YRh2P2 [P4/nmm]; PBEsol; electronic DOS in a window of about ±0.2 eV centered on the Fermi energy 0.474 states/eV per atom
CoCr2Se4 [C2/m], +3% biaxial strain in the (001) plane; HSE06; electronic DOS in a window of about ±0.2 eV centered on the Fermi energy 0.213 states/eV per atom; spin polarisation of the electronic states near the Fermi level 79.62 %; maximum spin magnetic moment on a single atom 3.160 μB
Ba2Fe2O5 [P4/mmm]; PBEsol (remark: not the ground state); electronic DOS in a window of about ±0.2 eV centered on the Fermi energy 0.418 states/eV per atom; spin polarisation of the electronic states near the Fermi level -13.01 %; maximum spin magnetic moment on a single atom 2.840 μB [expt.: BaFeO2.5 (monoclinic vacancy-ordered perovskite, P21/c): ordered moment 3.8 μB (for Fe, 300 K, neutron powder diffraction)]
Zr3Nb2C4 [C2/m]; r2SCAN; electronic DOS in a window of about ±0.2 eV centered on the Fermi energy 0.287 states/eV per atom